DFT results

L10 NiZn in P4/mmm, No. 123
functional: PBEsol
density of states N(E) averaged over approximately EF ± 0.2 eV: 0.310 states/eV per atom
⟨vF⟩: 7.108 10⁵ m/s

As2 Ca1 Mg2 in P-3m1, No. 164
functional: PBEsol
average volume per atom: 22.9 Å^3/atom
expt.: volume = 23.26 Å³/atom (diffraction)

C2 Ga1 V1 in P3m1, No. 156, [0001] axis strained uniaxially by +1.5%
functional: RPBE
calculated energy band gap: 0.00 eV

Mo1 S4 Zr1 in P-6m2, No. 187, under biaxial strain of +3% in the (0001) plane
functional: rev-vdW-DF2
average volume per atom: 20.8 Å^3/atom

Ga4TeSe3 in P3m1, -3% biaxial strain in the (0001) plane, other dimensions held
functional: PBE+D3(BJ)
min. optical phonon freq. at Γ (imag. as negative): 21.29 cm-1

Ge2 Si1 in P3m1, No. 156, under biaxial strain of +3% in the (0001) plane
functional: SevenNet-l3i5 (machine-learned potential)
elastic strain energy: 16.64 meV per atom
average in-plane stress (σxx + σyy)/2 (tensile > 0): 3.755 GPa

ordered Sn0.2Si0.8C in R3m, No. 160, [11-20] axis strained uniaxially by +3%
functional: PBEsol
directionally averaged hole effective mass (harmonic mean): 0.595 m_0
elastic strain energy: 11.66 meV per atom
uniaxial stress σ (positive in tension): 10.77 GPa

copper silver sulfide in Cmcm, No. 63
functional: PBEsol
E_f: -0.10 eV atom⁻¹

cubic tantalum(III) nitride
functional: PBE
average volume per atom: 10.8 Å^3/atom
expt.: TaN (P6/mmm): volume = 11.28 Å³/atom (diffraction)

Y3In5N8 in Cmm2, -2.4% biaxial strain in the (001) plane
functional: HSE06@PBE
calculated energy band gap: 2.36 eV

ordered In0.5Ga0.25Al0.25N in Pm, No. 6, [010] axis strained uniaxially by +2%
functional: GFN1-xTB (tight binding)
average volume per atom: 15.0 Å^3/atom

O9 Sn1 Sr3 Ti2 in P4/mmm, No. 123, under biaxial strain of +4.5% in the (001) plane, other dimensions fixed
functional: PBE
elastic strain energy: 52.42 meV per atom
average in-plane stress (σxx + σyy)/2 (tensile > 0): 13.25 GPa

low quartz (silicon(IV) oxide), under biaxial strain of +1.5% in the (0001) plane
functional: Tersoff (force field)
average volume per atom: 13.9 Å^3/atom
expt.: unstrained SiO2 (P3121): volume = 12.58 Å³/atom (diffraction)

stannous sulfide in P63mc, No. 186
functional: r2SCAN+rVV10
remark: doubtful: it relaxed to a cell whose proportions differ from the given one's by over 8%
density of states N(E) averaged over approximately EF ± 0.2 eV: 0.040 states/eV per atom

Co1 Cu3 in Cmmm, No. 65, [100] axis strained uniaxially by +2%
functional: SevenNet-0 (machine-learned potential)
average volume per atom: 11.7 Å^3/atom

BiPb2NbO6 in Amm2
functional: PBEsol
E_f: -1.71 eV atom⁻¹